DFT results

## La2Sb (I4/mmm), (001) plane strained biaxially by -2%
PET-OMat-S (machine-learned potential) results
strain energy per atom: 7.052 meV per atom
⟨σ∥⟩ (tension positive): -1.744 GPa

## SnPbO3 (Amm2)
GGA-PBEsol results
calculated minimum direct band gap: 2.238 eV
observed: SnPbO3 (Fd-3m): band gap 2.8 eV (powder, UV-vis diffuse reflectance)